ThCr2Si2-type Rh2BaAs2 (101) surface in I4/mmm, film thickness 11.5 Å
functional: LDA
electronic DOS in a window of about ±0.2 eV centered on the Fermi energy: 0.542 states/eV per atom

Bi2Mg2Eu (0001) surface in P-3m1, film thickness 7.6 Å
functional: GGA-PBEsol
net spin moment: 1.39 μ_B/atom

olivine-type Al2MgS4, mercury substituting for aluminum (Hg_Al) (4-fold site), 1 of 8 replaced
functional: r²SCAN
calculated width of the largest electronic gap close to EF: 2.927 eV
calculated energy gap between occupied and unoccupied states: 0.000 eV
experiment: Al2MgS4 (Pnma): optical gap = 4.33 eV (at 13 K, by optical absorption, on a single crystal)

Na2ClF (110) surface in P4/mmm, film thickness 13.3 Å
functional: HSE06
calculated smallest direct gap: 6.673 eV